Computed values

γ-lithium beryllium silicate by DFT (PBE) => net moment 0.00 μB/atom
CuBS2 [I-42d], compare: elements by DFT-LDA => volume in LDA 13.41 Å³ per atom, formation energy in LDA -0.455 eV per atom
rock-salt cobaltous oxide [Fm-3m, #225], element: Co by r2SCAN+U (U by linear response) => band gap by r2SCAN with its own U alone 3.55 eV
Ag5AsS4Br2 [Amm2, #38] by r2SCAN+rVV10 => calculated band gap 1.18 eV
LiYRh4B4 [F222, #22] by DFT (PBE) => volume 14.0 Å³/atom
LaNiGeH [I4_1md, #109] by DFT (PBE) => calculated band gap 0.00 eV
Y2MgGeO6 [P2_1/c, #14] by DFT (r2SCAN) => energy of formation -3.14 eV/atom
Rb2Gd2Ti3O10 [I4/mmm] by DFT (PBE) => largest atomic moment 6.85 μB, magnetisation 0.00 T, lead of parallel spins over the best other order -2 meV per magnetic atom
Li14N5 [R-3m, #166] by DFT (r2SCAN) (remark: the magnetic order is undecided) => net moment 0.04 μB/atom
CaBi2Se4 [R-3m, #166] by rev-vdW-DF2 => volume 28.3 Å³/atom
Li3CrF6 [R3, #146] by r2SCAN+U => volume 9.7 Å³/atom
Ti2Se [R3m, #160] by r2SCAN+D4 => volume 17.4 Å³/atom; vs experiment: Ti2Se (Pnnm): volume 16.46 Å³/atom (diffraction)
MgTi2VPd2 [P4/mmm, #123] by DFT (r2SCAN) => shear modulus 47 GPa, Young's modulus 126 GPa
lithium zinc thiophosphate (LiZnPS4) [I-4, #82] by DFT (PBE) => volume 22.0 Å³/atom; vs experiment: volume 20.96 Å³/atom (diffraction)
Rb4NiO2I3 [P-1, #2] by DFT (r2SCAN) => net moment 0.10 μB/atom
NaGeCl3 [P2_13, #198] by r2SCAN+rVV10 => volume 26.1 Å³/atom